| Formula | Symmetry | experiment | Theory | Remark | Result |
|---|---|---|---|---|---|
| Zn2MnO3 | Pmc2_1 | - | DFT-r2SCAN | - | largest atom-resolved magnetic moment 3.93 μ_B; magnetization 0.00 T; energetic preference for ferromagnetism over the lowest-lying alternative ordering -90 meV per magnetic atom |
| Bi2ReO6 | I4/mmm | - | DFT-r2SCAN | the magnetic order is undecided | largest atom-resolved magnetic moment 0.21 μ_B; magnetization 0.00 T; abs(P(EF)) 0.00 %; energetic preference for ferromagnetism over the lowest-lying alternative ordering -1 meV per magnetic atom |
| Mg2Ir2Be | P4/mbm | - | DFT-r2SCAN | the magnetic order is undecided | largest atom-resolved magnetic moment 0.26 μ_B; magnetization 0.00 T; abs(P(EF)) 0.00 %; energetic preference for ferromagnetism over the lowest-lying alternative ordering -2 meV per magnetic atom |
| Mn7C3 | Pnma | - | DFT-r2SCAN | - | largest atom-resolved magnetic moment 3.10 μ_B; magnetization 0.00 T; abs(P(EF)) 0.00 % |
| Mn4Fe8AlB4 | P-4m2 | - | DFT-r2SCAN | - | largest atom-resolved magnetic moment 2.83 μ_B; magnetization 1.94 T; abs(P(EF)) 21 %; energetic preference for ferromagnetism over the lowest-lying alternative ordering 6 meV per magnetic atom |
| MnFeB2 | I4_1md | MnFeB2 (alloy, Pnma): saturation moment per atom 0.6816 μB (magnetometry) | DFT-r2SCAN | the magnetic order is undecided | largest atom-resolved magnetic moment 2.35 μ_B; magnetization 1.47 T; abs(P(EF)) 15 %; energetic preference for ferromagnetism over the lowest-lying alternative ordering 4 meV per magnetic atom |
| W5O12 | P2_1 | - | DFT-r2SCAN | the magnetic order is undecided | largest atom-resolved magnetic moment 0.24 μ_B; magnetization 0.04 T; abs(P(EF)) 8 %; energetic preference for ferromagnetism over the lowest-lying alternative ordering -1 meV per magnetic atom |
| CuZr5Te4 | P-6m2 | - | r²SCAN+rVV10 | the magnetic order is undecided | largest atom-resolved magnetic moment 0.24 μ_B; magnetization 0.06 T; abs(P(EF)) 42 %; energetic preference for ferromagnetism over the lowest-lying alternative ordering 1 meV per magnetic atom |